{"compound": "Sb₃InO₄Se₂", "space_group": "Amm2", "system": "under 8 GPa pressure", "method": "PET-OMat-S (machine-learned potential)", "average volume per atom [Å3/atom]": 15.8}
{"compound": "cubic perovskite cesium niobate", "method": "GGA-PBE", "average volume per atom [Å3/atom]": 14.2, "experimental value": "CsNbO3 (P21/c): volume 18.67 Å³/atom (diffraction)"}
{"compound": "GaTe", "system": "sheet", "method": "WC", "frequency of the lowest Γ-point optical mode (negative values denote imaginary frequencies) [1/cm]": 43.05}
{"compound": "Hf₃NbO₈", "space_group": "Pm3̄m", "system": "biaxially strained by +3% in the (001) plane", "method": "GGA-PBEsol", "remark": "doubtful: the average over energy may be far from the value at the Fermi level itself, and can even change the other way", "electronic density of states near the Fermi level (within about 0.4 eV) [states/eV per atom]": 0.327}
{"compound": "ScMn₄Al₈", "space_group": "I4/mmm", "method": "GGA-PBE", "magnetic moment per atom [μ_B/atom]": 0.00}
{"compound": "Ba₃ZrTi₂O₉", "space_group": "Pmm2", "method": "GGA-PBEsol", "average volume per atom [Å3/atom]": 13.5}
{"compound": "silica", "space_group": "Fddd", "system": "under uniaxial strain of +1% in the [100] direction, other dimensions fixed", "method": "GGA-PBEsol", "CBM effective mass [m0]": 0.52, "experimental value": "SiO2 (amorphous): electron mass 0.5 m_e (film, tunnelling effective mass, thermally grown thin oxide, Fowler-Nordheim tunnelling)"}
{"compound": "NbSnS₂Se₂", "system": "sheet", "method": "LDA", "average nearest-neighbor distance [Å]": 2.497, "distance between the outermost atomic planes [Å]": 3.004, "unit cell dimension a [Å]": 3.547, "b [Å]": 6.516, "mean bond length between the Nb site and its 6 nearest neighbours [Å]": 2.519}
{"compound": "Ta₂TiVC₄", "space_group": "C2/m", "method": "PET-OMAD-S (machine-learned potential)", "G_VRH [GPa]": 166.0, "E_VRH [GPa]": 416.3}
{"compound": "In4Ga3PAs6", "space_group": "R3m", "system": "-1% uniaxial strain along [0001]", "method": "PET-OMat-S (machine-learned potential)", "energy difference ΔE with respect to the unstrained lattice [meV/atom]": 0.814, "uniaxial stress σ (positive in tension) [GPa]": -0.967}
{"compound": "Sr3Ru2O7", "space_group": "I4/mmm", "method": "GGA-PBE", "unit cell dimension a [Å]": 3.970, "cell parameter along the c axis [Å]": 20.44, "density [g/cm^3]": 5.948, "average nearest-neighbor distance [Å]": 2.136, "experimental value": "a = 3.89, c = 20.552 Å (diffraction)"}
{"compound": "ZrW₂TiSi₄", "space_group": "Pm", "system": "biaxially strained by +1.5% in the (001) plane", "method": "GGA-PBE", "electronic density of states near the Fermi level (within about 0.2 eV) [states/eV per atom]": 0.669, "energy difference ΔE with respect to the unstrained lattice [meV/atom]": 6.259, "average in-plane stress (tensile positive) [GPa]": 4.370}
{"compound": "Cr3Fe3Sn2", "space_group": "P-6m2", "method": "vdW-DF-C09", "calculated band gap E_g [eV]": 0.00}
{"compound": "ordered W₀.₅Mo₀.₅O₃", "space_group": "Pm", "system": "-2.4% [010] uniaxial strain", "method": "rVV10", "frequency of the lowest Γ-point optical mode (negative values denote imaginary frequencies) [1/cm]": 79.31}
{"compound": "Pd3Nb2Se8", "space_group": "Pbam", "method": "GGA-PBEsol", "CBM effective mass [m0]": 0.49}
{"compound": "copper diphosphide", "space_group": "P2₁/c", "system": "+0.8% [010] uniaxial strain", "method": "PET-OMAD-S+D3(BJ) (machine-learned potential)", "average volume per atom [Å3/atom]": 15.0, "experimental value": "unstrained CuP2 (P21/c): volume 16.14 Å³/atom (diffraction)"}
{"compound": "Ta₂NbW₃", "space_group": "Cmmm", "system": "biaxially strained by -1% in the (001) plane", "method": "r²SCAN", "electronic density of states near the Fermi level (within about 0.2 eV) [states/eV per atom]": 0.733, "energy difference ΔE with respect to the unstrained lattice [meV/atom]": 3.024, "average in-plane stress (tensile positive) [GPa]": -2.816}
{"compound": "ordered Sn₀.₂₅Si₀.₂₅Ge₀.₅", "space_group": "P3m1", "method": "r²SCAN", "frequency of the lowest Γ-point optical mode (negative values denote imaginary frequencies) [1/cm]": 44.65}
{"compound": "bütschliite K₂CaC₂O₆", "system": "+4.5% [11̄00] uniaxial strain", "method": "PBEsol+D3", "average volume per atom [Å3/atom]": 13.5, "experimental value": "unstrained K2CaC2O6 (R-3m): volume 13.76 Å³/atom (diffraction)"}
{"compound": "B₃Al₂Sb₅", "space_group": "C2", "method": "r²SCAN", "formation enthalpy [eV/atom]": 0.22}
{"compound": "PdSi", "space_group": "Fm-3m", "system": "at 1.5 GPa", "method": "r²SCAN", "electronic density of states near the Fermi level (within about 0.2 eV) [states/eV per atom]": 0.514, "average band velocity magnitude at E_F [10⁵ m/s]": 9.807}
{"compound": "Ca4PSbO", "space_group": "Amm2", "system": "Amm2 order with 67% unlike pairs", "method": "GGA-PBEsol", "density [g/cm^3]": 3.384, "average nearest-neighbor distance [Å]": 2.582, "unit cell dimension a [Å]": 6.438, "b [Å]": 6.456, "cell parameter along the c axis [Å]": 15.54}
{"compound": "HfWN₂", "space_group": "P6̄m2", "system": "under uniaxial strain of +2.4% in the [0001] direction, other dimensions fixed", "method": "CHGNet 0.3.0 (machine-learned potential)", "energy difference ΔE with respect to the unstrained lattice [meV/atom]": 9.466, "uniaxial stress σ (positive in tension) [GPa]": 10.99}
{"compound": "Ir6Li6Zn2SnGe", "space_group": "Fmm2", "method": "PET-OMat-S (machine-learned potential)", "remark": "without LO-TO splitting", "maximum zone-center phonon frequency (no LO-TO splitting) [1/cm]": 470}
{"compound": "Sb6STe8", "system": "sheet, +2.4% biaxial strain in its plane", "method": "HSE03", "calculated minimum direct energy gap [eV]": 0.885}
{"compound": "CaF2-type cobalt disilicide", "system": "biaxially strained by -1.5% in the (111) plane", "method": "GFN1-xTB (tight binding)", "frequency of the lowest Γ-point optical mode (negative values denote imaginary frequencies) [1/cm]": 314.5}
{"compound": "cadmium tin arsenide", "space_group": "P3m1", "system": "under 2 GPa pressure", "method": "LDA", "unit cell dimension a [Å]": 4.210, "cell parameter along the c axis [Å]": 6.860, "density [g/cm^3]": 6.008, "average nearest-neighbor distance [Å]": 2.544, "mean bond length between the Sn site and its 4 nearest neighbours [Å]": 2.630, "experimental value": "CdSnAs2 (chalcopyrite, I-42d) at ambient pressure: density 5.72 g/cm³"}
{"compound": "R8 germanium", "method": "GFN1-xTB (tight binding)", "average volume per atom [Å3/atom]": 22.4, "experimental value": "Ge (Fd-3m): volume 22.63 Å³/atom (diffraction)"}
{"compound": "Na₃SbTe₄", "space_group": "Pm3̄m", "method": "GGA-PBEsol", "density [g/cm^3]": 4.922, "average nearest-neighbor distance [Å]": 3.092, "unit cell dimension a [Å]": 6.184, "mean bond length between the Na site and its 6 nearest neighbours [Å]": 3.092}
{"compound": "NbMo3N4", "space_group": "C2/m", "system": "-1% biaxial strain in the (010) plane", "method": "r²SCAN", "calculated band gap E_g [eV]": 0.00}
{"compound": "MgSiAs2", "space_group": "Pna21", "method": "TPSS", "average volume per atom [Å3/atom]": 23.9}
{"compound": "rock salt neodymium monosulfide", "method": "GGA-PBEsol", "electronic density of states near the Fermi level (within about 0.2 eV) [states/eV per atom]": 1.614, "average band velocity magnitude at E_F [10⁵ m/s]": 1.631, "spin polarization near the Fermi level [%]": 83.94, "maximum spin magnetic moment on a single atom [μB]": 3.665}